Calculated properties

Calculations on Cd6S2Se3Te (space group Pm) (+0.8% uniaxial strain along [001]) with DFT-r2SCAN yield a directional harmonic mean hole mass ⟨1/mh*⟩⁻¹ of 0.304 m_e, an E_strain of 0.253 meV atom⁻¹ and a longitudinal stress in uniaxial tension (+) or compression (−) of 0.490 GPa.

With rVV10, we obtain for BaRuAs (space group P4/nmm) a DOS within ~0.2 eV of EF of 0.757 states/eV per atom, a Hill-averaged shear modulus GH of 19.65 GPa, a Hill Young's modulus EH of 48.82 GPa, an elastic stiffness constant C11 of 93.40 GPa, an elastic stiffness constant C12 of 24.50 GPa and an elastic stiffness constant C13 of 16.46 GPa.

Calculations on C2H12Ga2N2 (space group P21/c) with rVV10 yield an effective mass of electrons of 1.00 m_e.

With DFT-PBEsol, we obtain for LaTaO4 (space group Pbca) (+1.2% (001) biaxial strain) an atomic volume of 13.8 Å³/atom. In the lab, unstrained LaTaO4 (Pbca) shows a volume of 13.66 Å³/atom (diffraction).